Simulation summary

Crystal  Symmetry  Case  Theory  Result  expt.
ZnTe  F-43m  -0.5% biaxial strain in the (001) plane  DD-RSH-CAM  calculated direct gap Eg,dir 2.615 eV  unstrained ZnTe (F-43m): band gap 2.26 eV (bulk)
TeO2  Fdd2  -1% uniaxial strain along [010]  r²SCAN  calculated direct gap Eg,dir 4.390 eV  unstrained TeO2 (alpha-TeO2 (paratellurite), P41212): smallest direct gap 3.79 eV (powder, diffuse reflectance spectroscopy)
Cs2PdSe2  Immm, No. 71  on the lattice of Cs2PdS2  RS-DDH+SOC  calculated direct gap Eg,dir 2.713 eV  -
ZnHgO2  C2/c  -4.5% biaxial strain in the (001) plane  LDA  calculated direct gap Eg,dir 0.858 eV  -
SnBr2I2  C2/c, No. 15  at 4.5 GPa  PBEsol+D3(BJ)  calculated direct gap Eg,dir 1.296 eV  -
AgBiOSe  P4/nmm, No. 129  +3% biaxial strain in the (110) plane, other dimensions held  MN12-SX  calculated direct gap Eg,dir 1.069 eV  -
Bi4O7  P-1, No. 2  +3% biaxial strain in the (100) plane  DD-r²SCANH  calculated direct gap Eg,dir 2.866 eV  unstrained Bi4O7 (P-1): band gap 1.89 eV (optical gap quoted from earlier work)
AgZnAlS3  Cm  -  sX-LDA  calculated direct gap Eg,dir 2.206 eV  -
BaCaMgTe3  Cmcm, No. 63  +3% biaxial strain in the (100) plane  HSEsol  calculated direct gap Eg,dir 2.427 eV  -
BaSrSeSO8  P3m1, No. 156  -  r²SCAN  calculated direct gap Eg,dir 4.949 eV  -
MgCdSe2  P-4m2, No. 115  -1.2% biaxial strain in the (001) plane  HSE  calculated direct gap Eg,dir 2.473 eV  -
AgMn2InTe4  I-42m, No. 121  -1.5% biaxial strain in the (001) plane  DD-RSH-CAM  calculated direct gap Eg,dir 2.117 eV; largest single-site spin moment (m_max) 4.717 μB  -
NaInHfF6  P312, No. 149  -  HSE  calculated direct gap Eg,dir 5.305 eV  -
RbCdTlCl6  P312  -  evGW@r²SCAN  calculated direct gap Eg,dir 5.776 eV  -
AgAlO2  Pna21  +1.2% shear strain between [001] and [010]  r²SCAN  calculated direct gap Eg,dir 1.492 eV  -
Li2O  P4_2/mnm, No. 136  -0.75% uniaxial strain along [100]  GGA-PBEsol  calculated direct gap Eg,dir 3.507 eV  -